With r²SCAN+rVV10, we obtain for W₃TeSe₅ (Cmc2₁, #36) a mass density of 9.16 g cm⁻³, an E_hull (compound itself excluded from the hull) of 15 meV/atom and an atomisation energy per atom of 5.07 eV per atom.

With r²SCAN+rVV10, we obtain for the ZnNiF₆(011̄2) surface (R3̄, #148) an ionization potential (semilocal DFT) of 10.20 eV and a depth of the conduction band minimum below the vacuum level in semilocal DFT of 8.30 eV.

Calculations on TlZr₄Te₅ (P6̄m2, #187) with r²SCAN yield a net magnetization of 0.00 μB per atom.

With r²SCAN, we obtain for the Ti₄Tc₄Si₇(321) surface (I4/mmm, #139) a surface energy σ of 2.14 J/m².

With r²SCAN, we obtain for Pt4In (P4/m) a theoretical energy gap of 0.00 eV.

Calculations on the NaNi₂Si₂(104) surface (I4/mmm, #139) (spin-unpolarized) with r²SCAN yield a surface energy σ of 1.09 J/m².

Calculations on LaAcO₃ (P3m1, #156) with r²SCAN+rVV10 yield a modulus of rigidity (G) of 42 GPa and a Young's modulus of 112 GPa.

With the study of a defect (r²SCAN+rVV10, against HSE06's band edges), we obtain for a vacancy on the potassium sublattice in K₃TlNbO₃F₃ (I4mm, #107) a ΔE_f of the defect at midgap under optimal growth conditions for its formation of 0.60 eV.

Calculations on a neutral Cu vacancy in Hf5Pt2Cu3In3Pb2 (Cm) (Cu-rich) with r²SCAN+rVV10 yield an E_form of 2.00 eV.

Calculations on SnV₂O₆ (P3̄1m, #162) with r²SCAN yield a modulus of rigidity (G) of 113 GPa and a Young's modulus of 291 GPa.

Calculations on BaSrHfSnO₆ (F4̄3m, #216) with an estimate of Ce³⁺'s light (r²SCAN+U ΔSCF and a learned potential's force constants) yield a predicted Stokes shift ΔS of the Ce³⁺ activator of 0.38 eV and an estimated FWHM of each of the two Ce³⁺ emission bands at 300 K of 240 meV.

Calculations on Rh2HfIn (I4/mmm) with r²SCAN yield a heat of formation of -0.88 eV per atom.

With r²SCAN, we obtain for Ta₃V₂BeSi₃ (Pnma, #62) a modulus of rigidity (G) of 132 GPa and a Young's modulus of 328 GPa.

Calculations on GaSiO₃ (P3̄1m, #162) with r²SCAN yield an elongation ratio of the Wulff shape of 1.12, a flatness of the equilibrium crystal habit of 1, a percentage of total facet area from the dominant form in the equilibrium morphology of 57 %, a ⟨γ⟩_Wulff of 1.26 J/m², a nanoparticle formation energy (size 5 nm) of -2.348 eV per atom and an ECS sphericity of 0.95.

Calculations on the ZrIn₂(114) surface (I4₁/amd, #141) with r²SCAN yield an E_vac − E_F of 4.15 eV.

Calculations on the zinc-blende BeS(110) surface (F4̄3m, #216) with r²SCAN yield a valence band maximum below the vacuum level of 6.76 eV.

Calculations on Ti₈NiIn₃B₁₂ (P3̄, #147) with r²SCAN yield a heat of formation of -0.85 eV per atom.

Calculations on Sb₂SeS₂ (Pnma, #62) with HSE06 yield a theoretical energy gap of 0.72 eV. In experiments on Sb2SeS2 (alloy, Pnma), the band gap is 1.42 eV (film, optical transmission).

Calculations on AcNbO₄ (P2/c, #13) with PBEsol yield an atomic volume of 14.4 A^3/atom.

With LDA, we obtain for Pt2SbTe3 (P-3m1) an atomic volume of 23.5 A^3/atom.

Calculations on Ti₂TaHg₂N₂ (P3̄m1, #164) with a learned potential, on a structure that the potential relaxed and DFT didn't yield a V_MLIP (MLIP-relaxed geometry, not DFT-relaxed) of 14.26 A^3/atom, an E_f (MLIP energy and geometry, not DFT-relaxed) of -1.002 eV per atom and a ΔE_MLIP vs. competing phases (MLIP-relaxed, not DFT-relaxed) of 42 meV/atom.

With r²SCAN, we obtain for CaMgB₄ (Cmmm, #65) an incompressibility of 132 GPa.

With r²SCAN+U, scaled to measurement, we obtain for orthorhombic perovskite CaHfO₃ an E_em(Mn²⁺) from r²SCAN+U of 2.11 eV.

With r²SCAN, we obtain for Li2TiN2 (Pmma) an atomic volume of 10.6 A^3/atom.

Calculations on YPt (P6₃/mmc, #194) with r²SCAN yield a net magnetization of 0.00 μB per atom.

With r²SCAN, we obtain for NaWO₃ (R3̄c, #167) a heat of formation of -2.29 eV per atom.

With r²SCAN, we obtain for Mg3ZnO4 (Pmn21) a net magnetization of 0.00 μB per atom.

Calculations on the Cu₂NiGe(100) surface (Pmmn, #59) (spin-unpolarized) with r²SCAN yield a surface energy σ of 1.38 J/m².

With r²SCAN, we obtain for the (100) surface of ZnTa2N4 (Fd-3m) a surface energy σ of 1.47 J/m².

With HSE06, we obtain for BeGaAl₂GeN₅ (Cmc2₁, #36) a theoretical minimum vertical gap between the valence and conduction bands of 4.50 eV.

Calculations on Ta₅Ni₃₅CuIn₅Te₄ (Amm2, #38) with r²SCAN yield a mass density of 10.27 g cm⁻³, an E_hull (compound itself excluded from the hull) of 38 meV/atom, an atomisation energy per atom of 4.74 eV per atom and a density of states at the Fermi level of 0.40 per eV per atom.

Calculations on ScTiCo2Si2 (P21/m) with r²SCAN yield an incompressibility of 149 GPa.